First-principles data

compound & space group & system & theory & remark & volume [Å³/atom] & measured \\
\hline
Cs2AgSbCl6 (cesium silver antimony chloride) & P4/mmm & P4/mmm-ordered, unlike-pair fraction 67% & PBEsol & - & 30 & Cs2AgSbCl6 (Fm-3m): volume = 30.32 Å³/atom (213 K, diffraction) \\
TiTaNb2Co8 & R3m & -1.5% biaxial strain in the (0001) plane & MACE-MPA-0 (machine-learned potential) & - & 13 & - \\
Ni2MoSi6 & P-3m1 & P = 5 GPa & MACE-MPA-0 (machine-learned potential) & doubtful: it relaxed to a cell whose proportions differ from the given one's by over 8% & 14 & - \\
ZrTiSi2 & Cmmm & - & LAK & - & 17 & - \\
Al2RhRu3Ti2 & P4/mmm & biaxially strained by -2% in the (001) plane & PBEsol & - & 13 & - \\
Sr2HfSnS6 & C2/m & at 1.5 GPa & PBE & - & 24 & - \\
Pb2Ni3S2 & R-3m & biaxially strained by -1% in the (0001) plane & r2SCAN & - & 18 & unstrained Pb2Ni3S2 (R-3m): volume = 17.51 Å³/atom (diffraction) \\
alpha-quartz silica & P3_221 & biaxially strained by +1.2% in the (0001) plane & PBEsol & - & 13 & unstrained SiO2 (P3221): volume = 12.56 Å³/atom (diffraction) \\
ScAlBi2 & R-3m & - & PET-OMAD-S (machine-learned potential) & - & 26 & - \\
CsKGe2Cl6 & P4/mmm & - & MACE-MPA-0 (machine-learned potential) & - & 30 & - \\
Al2Cu2Co & R3m & biaxially strained by +2% in the (0001) plane & EAM (force field) & - & 14 & - \\
Bi3AlO6 & R3 & - & SevenNet-l3i5 (machine-learned potential) & - & 14 & - \\
GaIn3Te2Se2 & F222 & biaxially strained by +1.5% in the (100) plane & PBE & - & 31 & - \\
6H-silicon carbide & P6_3mc & - & PBEsol & - & 10 & volume = 10.36 Å³/atom (6-layer polytype, diffraction) \\
Zr2CSi & Pmc2_1 & - & PET-OMAD-S (machine-learned potential) & - & 14 & - \\
Cd2AsBr & P3m1 & biaxially strained by -0.5% in the (0001) plane & PBEsol & - & 30 & - \\
SnGeO4 & P2/c & - & WC & - & 11 & - \\
GeSi2O6 & C222 & - & PBE & - & 15 & - \\
MgCo4Ge & P-6m2 & P = 15 GPa & PBE & - & 11 & - \\
WIn6O12 & R-3 & uniaxial [11-20] strain of -1% & PBEsol & - & 12 & unstrained WIn6O12 (R-3): volume = 12.19 Å³/atom (diffraction) \\
RuTiO4 & Cmmm & biaxially strained by -3% in the (100) plane & PBE & - & 10 & - \\
YSc4N5 & R-3m & -1% uniaxial strain along [0001] & PBEsol & - & 12 & - \\
BAl3N4 & P3m1 & - & CHGNet 0.3.0 (machine-learned potential) & - & 9 & - \\
AlAgGe & F-43m & - & PBEsol & - & 19 & - \\
Ti2CaBaO6 & P4/mmm & - & r2SCAN & - & 12 & - \\
MoTaSe2Te2 & P-6m2 & uniaxial [1-100] strain of -1.2% & optB88-vdW & - & 25 & - \\
ZrTaWSi6 & P2 & - & PBEsol & - & 15 & - \\
MnFe2Si & R-3m & +1.5% biaxial strain in the (11-20) plane & PBE & doubtful & 11 & unstrained MnFe2Si (Fm-3m): volume = 10.92 Å³/atom (diffraction) \\
AuCoMg & Amm2 & P = 10 GPa & EAM (force field) & doubtful: it relaxed to a cell whose proportions differ from the given one's by over 8% & 15 & - \\
B7N4P3 & R3m & biaxially strained by +0.75% in the (0001) plane & GFN1-xTB (tight binding) & - & 9 & - \\
face-centered cubic rhodium & - & - & r2SCAN & - & 14 & volume = 13.75 Å³/atom (diffraction) \\
ZrHfO4 & P21 & - & LDA & - & 11 & - \\